Calculated properties

Task: estimate the r²SCAN result for AlCa3Sb3 (#62).
Answer: r2SCAN Boltzmann-transport lattice thermal conductivity κ_l along the best-conducting direction at room temperature 2.54 W/m·K

Task: estimate the r2SCANh result for foordite (Nb2SnO6).
Answer: calculated E_gap 2.5 eV
Experiment gives Nb2SnO6 (C2/c) an optical gap of 2.33 eV (roughly, with about 2.45 eV in most powders from a flux, at an unstated temperature, by diffuse reflectance).

Task: estimate the r²SCAN result for CaCu5-type Ni5La.
Answer: ⟨ε_2^inter⟩ (λ = 800–2500 nm) 43.5, mean absorption cross section per unit volume of a small sphere in water at wavelengths from 700 to 1350 nm 4.0 μm² per μm³ and mean absorption cross section per unit volume of a small sphere in water at wavelengths from 400 to 700 nm 15.7 μm² per μm³

Q: What does HSE give for magnesiochromite (Cr2MgO4)?
A: The highest Γ-point phonon frequency without LO–TO splitting (HSE06) is 693 cm-1, the IR intensity of the strongest mode (HSE06) is 2798 km/mol per formula unit, the volume-normalized sum of all IR mode intensities calculated with HSE06 is 64.23 km/mol per Å³, the fraction of the total IR intensity in the strongest line (HSE06) is 60 % and the position of the strongest IR peak (HSE06) is 474 cm-1.
Experimentally, it has a highest zone-centre phonon of 684 cm⁻¹ (single crystal, Raman).

Q: What does r2SCAN+rVV10 give for ordered ZrSe1.5S1.5 (#6)?
A: The volume per atom is 23 Å³/atom.

Q: What does r²SCAN give for Ag2S (#19) (wavelength: 633, thickness: 10)?
A: The R(633 nm) is 33 %, the localised surface plasmon Q factor (−ε_1/ε_2) for 633 nm light is 0.00, the lightness L* is 66, the CIE a* is -2, the b* is -3 and the CIELAB chroma is 4.

Task: estimate the r²SCAN result for the (331) face of ordered Ga0.875Al0.125P (#216) (remark: may be polar).
Answer: surface energy σ 1.2 J/m^2

Q: What does r2SCAN0 give for double perovskite ErBa2SbO6 (remark: 4f levels left out)?
A: The calculated lowest direct bandgap is 7.16 eV.

Q: What does r2SCAN+rVV10 give for Nb2AgSe4 (#156)?
A: The formation energy from the elements is -0.8 eV per atom.

Q: What does r²SCAN give for PdSO4 (#84)?
A: The G is 16 GPa and the Young modulus is 41 GPa.

Task: estimate the r2SCAN+rVV10 result for the (10-1) surface of PrB3O6 (C2/c) (remark: 4f levels left out).
Answer: ionization energy 6.6 eV

Q: What does GGA-PBEsol give for ordered Hf0.25Ti0.75N (#65)?
A: The G is 190 GPa and the Young modulus is 468 GPa.

Task: estimate the r²SCAN result for NbRuO4 (#109).
Answer: crystal density 6.39 g/cc, energy relative to competing phases 17 meV/atom, cohesive energy 6.11 eV per atom and Fermi-level density of states 0.11 per eV per atom

Task: estimate the Boltzmann equation in r2SCAN+rVV10 result for CdIn2GeP4 (I-42m).
Answer: relative coherence contribution to the lattice thermal conductivity at room temperature (BTE, r2SCAN) 0.28 %, max-to-min anisotropy ratio of the phonon thermal conductivity at room temperature from r²SCAN BTE calculations 1.05, 300 K lattice thermal conductivity (LTC) in the lowest-κ direction from r2SCAN Boltzmann transport calculations 19.31 W/m·K, average phonon broadening relative to mode frequency at room temperature from the BTE with the r2SCAN functional 0.44 %, average κ_L at room temperature (BTE, r2SCAN) 19.92 W/m·K and direction-averaged lattice thermal conductivity κ_L for 20 nm grains at room temperature from dispersion-corrected r2SCAN 2.77 W/m·K

Q: What does r2SCAN+rVV10 give for the (100) face of Y5Ge2Te2 (#64)?
A: The surface energy σ is 0.6 J/m^2.

Q: What does r²SCAN give for the (01-18) face of Ho4S3 (#166)?
A: The vacuum work function is 2.5 eV.

Task: estimate the r2SCAN+rVV10 result for Bi2MnZr6 (#189).
Answer: calculated E_gap 0.0 eV

Q: What does r2SCAN+rVV10, from the optical spectrum give for D8m Mo5Si3?
A: The intraband plasma energy ħω_p is 3.44 eV.

Q: What does band alignment in G0W0 (on r2SCAN's bands) give for the (0001) face of PbSb2Te4 (#166)?
A: The quasiparticle ionisation energy (IE) from G_0W_0 is 5.26 eV and the EA (G0W0) is 4.67 eV.

Q: What does r2SCAN+U give for the (101) face of olivine MnLiAsO4 (remark: may be polar)?
A: The surface energy σ is 1.3 J/m^2.

Task: estimate the r2SCAN+rVV10 result for Y6IrSe5 (C2/m).
Answer: volume per atom 24 Å³/atom

Task: estimate the Boltzmann equation in r2SCAN result for Cu2SiO3 (#36).
Answer: relative coherence contribution to the lattice thermal conductivity at room temperature (BTE, r2SCAN) 9.52 %, max-to-min anisotropy ratio of the phonon thermal conductivity at room temperature from r²SCAN BTE calculations 1.67, lattice thermal conductivity along the least conductive direction at room temperature (r2SCAN) 2.83 W/m·K, average phonon broadening relative to mode frequency at room temperature from the BTE with the r2SCAN functional 2.76 % and average κ_L at room temperature (BTE, r2SCAN) 3.72 W/m·K

Task: estimate the r²SCAN result for InZnSc (#186).
Answer: formation energy from the elements -0.5 eV per atom

Q: What does Boltzmann equation in r2SCAN give for In2Ag2TeS3 (#5)?
A: The wave-like tunneling fraction of the lattice thermal conductivity at room temperature calculated with r2SCAN is 12.18 %, the max-to-min anisotropy ratio of the phonon thermal conductivity at room temperature from r²SCAN BTE calculations is 1.36, the 300 K lattice thermal conductivity (LTC) in the lowest-κ direction from r2SCAN Boltzmann transport calculations is 0.69 W/m·K, the mean relative phonon linewidth at room temperature (r2SCAN) is 4.3 % and the average κ_L at room temperature (BTE, r2SCAN) is 0.78 W/m·K.